DFT results

## Pt2AgAu in P2/m
r²SCAN results
lattice constant a: 4.861 Å
lattice constant b: 2.803 Å
lattice constant c: 5.004 Å
density: 17.87 g/cm³
mean distance to the nearest neighbour: 2.803 Å
β of the conventional cell: 108.6 °

## 1T-VS2 in P-3m1, -1.2% uniaxial strain along [11-20]
r2SCAN+D3(BJ) results
lattice constant a: 3.239 Å
lattice constant c: 5.727 Å
density: 3.696 g/cm³
mean distance to the nearest neighbour: 2.345 Å
shortest distance from V to its first shell of neighbours: 2.345 Å
longest distance from V to its first shell of neighbours: 2.355 Å
lab value: unstrained VS2 (P-3m1): a = 3.23 Å

## NaS in P-6m2, #187
HSE06 results
lattice constant a: 4.456 Å
lattice constant c: 5.313 Å
density: 2.001 g/cm³
mean distance to the nearest neighbour: 2.520 Å
lab value: NaS (α, Na2O2 type, P-62m): density = 2.01 g/cm³

## NiAs-type ScTe
r²SCAN results
lattice constant a: 4.165 Å
lattice constant c: 6.871 Å
density: 5.552 g/cm³
mean distance to the nearest neighbour: 2.955 Å
lab value: a = 4.13, c = 6.749 Å (NiAs type), density = 5.65 g/cm³ (hexagonal, 298 K)